Computed values

ThTe2 [R-3m] was studied in HSE06+D3, where its theoretical least direct gap equals 1.97 eV and its density equals 7.21 g/cm³.
In experiments on SnO2 (P42/mnm), the band gap is 3.6 eV (n-type) and the density is 7 g/cm³ (288 to 298 K). In experiments on SnO2 (rutile, P42/mnm), the band gap is 3.5 eV. Within HSE06, cubic tin dioxide [Pa$\bar{3}$, no. 205] is found to have a theoretical least direct gap of 2.79 eV, a theoretical band gap with spin-orbit coupling of 2.68 eV, a density of 7.61 g/cm³ and an energy above competing phases of 115 meV/atom.
NaPrGeTeS$_{2}$ [P3m1, no. 156] was studied in HSE06 (remark: 4f levels left out), where its theoretical least direct gap equals 2.35 eV and its theoretical band gap with spin-orbit coupling equals 1.58 eV.
CsNbO$_{2}$F$_{2}$ [Pc, no. 7] was studied in r²SCAN, where its theoretical least direct gap equals 3.19 eV.
As measured, WO3 (P21/c) has a smallest direct gap of 3.5 eV (direct optical gap, photoelectrochemical). WO3 [P4/nmm] was studied in HSE06, where its theoretical least direct gap equals 1.74 eV.
Within HSE06, HgW$_{2}$Re$_{4}$Se$_{8}$ [P$\bar{1}$, no. 2] is found to have a theoretical least direct gap of 1.32 eV and a density of 10.02 g/cm³.
Within HSE06, MgZnTi$_{2}$O$_{6}$ [R3, no. 146] is found to have a theoretical least direct gap of 5.04 eV.
Measurements on CdTiO3 (Pnma) find a band gap of 2.8 eV (powder, diffuse reflectance) and a density of 6.5 g/cm³ (orthorhombic, 298 K). Within r2SCANh, orthorhombic cadmium titanate [Pnma, no. 62] is found to have a theoretical least direct gap of 3.48 eV, a theoretical band gap with spin-orbit coupling of 3.47 eV, a density of 6.36 g/cm³ and an energy above competing phases of 28 meV/atom.
Within HSE06, ZrSn$_{3}$O$_{8}$ [Pmn2$_{1}$, no. 31] is found to have a theoretical least direct gap of 3.15 eV.
In the lab, KNbO3 (Amm2) shows a density of 4.64 g/cm³ (298 K). potassium niobate (KNbO$_{3}$) [R$\bar{3}$, no. 148] was studied in r2SCANh, where its theoretical least direct gap equals 5.40 eV, its theoretical band gap with spin-orbit coupling equals 5.31 eV, its density equals 3.96 g/cm³ and its energy above competing phases equals 29 meV/atom.
Li2V3Se4 [P-3m1] was studied in HSE06, where its theoretical least direct gap equals 2.98 eV.
Within HSE06, Li$_{2}$Ba$_{3}$Zr(PO$_{4}$)$_{4}$ [P$\bar{1}$, no. 2] is found to have a theoretical least direct gap of 5.47 eV.
bismuth zinc titanate (Bi$_{2}$ZnTiO$_{6}$) [R3, no. 146] was studied in HSE06, where its theoretical least direct gap equals 4.32 eV, its theoretical band gap with spin-orbit coupling equals 3.79 eV, its density equals 8.06 g/cm³ and its energy above competing phases equals 44 meV/atom.
Within HSE06, AlBAs$_{2}$ [I$\bar{4}$2d, no. 122] is found to have a theoretical least direct gap of 1.43 eV, a theoretical band gap with spin-orbit coupling of 1.34 eV, a density of 4.37 g/cm³ and an energy above competing phases of 150 meV/atom.
NaAlTe2 [I-42d] was studied in HSE06+D3, where its theoretical least direct gap equals 3.15 eV, its theoretical band gap with spin-orbit coupling equals 2.98 eV, its density equals 4.12 g/cm³ and its energy above competing phases equals 49 meV/atom.
BaHg$_{2}$Zn$_{2}$S$_{5}$ [P222$_{1}$, no. 17] was studied in HSE06, where its theoretical least direct gap equals 2.02 eV.
Within HSE06, TlCuThTe$_{3}$ [Cmcm, no. 63] is found to have a theoretical least direct gap of 1.71 eV.
BaCuBSe$_{3}$ [P2$_{1}$, no. 4] was studied in HSE06, where its theoretical least direct gap equals 3.07 eV, its theoretical band gap with spin-orbit coupling equals 2.95 eV, its density equals 4.73 g/cm³ and its energy above competing phases equals 20 meV/atom.
Within HSE06, Nb2MoO8 [Cmm2] is found to have a theoretical least direct gap of 3.05 eV.
Within HSE06, Zn$_{4}$W$_{4}$Mo$_{3}$N$_{14}$ [P$\bar{6}$m2, no. 187] is found to have a theoretical least direct gap of 1.69 eV.
Within r2SCAN+U+rVV10, normal spinel magnesium orthotitanate is found to have a theoretical least direct gap of 5.11 eV.
Mg$_{2}$PN$_{3}$ [Cmc2$_{1}$, no. 36] was studied in HSE06, where its theoretical least direct gap equals 5.78 eV.
ScSiTe3 [R-3] was studied in HSE06+D3, where its theoretical least direct gap equals 1.59 eV, its density equals 5.37 g/cm³ and its energy above competing phases equals -52 meV/atom.
C$_{2}$H$_{4}$B$_{7}$N$_{7}$ [Pm, no. 6] was studied in HSE06, where its theoretical least direct gap equals 5.85 eV.
Within HSE06, lithium niobite (LiNbO$_{2}$) is found to have a theoretical least direct gap of 2.41 eV.
palladium pyrophosphate (Pd$_{2}$P$_{2}$O$_{7}$) [C2/c, no. 15] was studied in HSE06, where its theoretical least direct gap equals 2.96 eV and its theoretical band gap with spin-orbit coupling equals 2.85 eV.
Experiment gives Bi4O4I3Cl (alloy, P4/nmm) a band gap of 1.81 eV (optical absorption edge). Within HSE06, Bi$_{4}$O$_{4}$I$_{3}$Cl [Amm2, no. 38] is found to have a theoretical least direct gap of 2.35 eV.
Zn$_{4}$H$_{2}$SCl$_{4}$ [I4$_{1}$/amd, no. 141] was studied in HSE06, where its theoretical least direct gap equals 4.83 eV, its density equals 2.79 g/cm³ and its energy above competing phases equals 45 meV/atom.
Cs$_{4}$ZnGa$_{2}$SnTe$_{8}$ [P2, no. 3] was studied in HSE06, where its theoretical least direct gap equals 2.09 eV and its theoretical band gap with spin-orbit coupling equals 1.83 eV.
Within HSE06, (OF$_{3}$)(PF$_{6}$) [R3, no. 146] is found to have a theoretical least direct gap of 2.97 eV.
InAl$_{4}$BiSb$_{4}$ [R3m, no. 160] was studied in HSE06+D3, where its theoretical least direct gap equals 0.95 eV, its density equals 5.15 g/cm³ and its energy above competing phases equals 42 meV/atom.
Cs2TiSnMo2O8(AsO4)2 [P-1] was studied in r²SCAN, where its theoretical least direct gap equals 2.36 eV.